- CsCu2P (I41/amd), at 0.5 GPa: AK13 computed direct band gap 2.070 eV
- C$_{7}$H$_{4}$BrNO (No. 4), at 2 GPa: HSE06+D3 volume 10.5 Å^3/atom [measured: C7H4BrNO (P21) at ambient pressure: volume 11.71 Å³/atom (100 K, diffraction)]